rev-vdW-DF2 run on SbNS2Cl6 (space group Immm, No. 71) finished: volume = 25.6 Å3/atom; vs observed: volume 26.22 Å³/atom (diffraction)
BEEF-vdW run on titanium cobalt germanide TiCo4Ge3 (space group I4/mmm, No. 139) finished: volume = 12.6 Å3/atom
r²SCAN-L run on Rh-Pd-In compound RhPdIn2 (space group P4/mmm, No. 123), relaxed from P4/mmm polymorph 1 finished: volume = 17.3 Å3/atom
PET-MAD-S 1.6+D3(BJ) (machine-learned potential) run on Sb2S7 (space group P-1, No. 2), -1% (001) biaxial strain finished: volume = 25.7 Å3/atom
MACE-MPA-0 (machine-learned potential) run on iron nickel arsenide FeNiAs (space group P-62m, No. 189) (remark: not the ground state) finished: volume = 12.9 Å3/atom
r2SCAN meta-GGA run on Au-Ni-In-Sn compound AuNi2InSn4 (space group P-3m1, No. 164) finished: volume = 20.7 Å3/atom
rev-vdW-DF2 run on Bi2AsSe2 (space group C2/m, No. 12) finished: volume = 27.8 Å3/atom
HSE06 hybrid DFT run on Cu-Tl compound Cu7Tl (space group Fm-3m, No. 225) finished: volume = 13.5 Å3/atom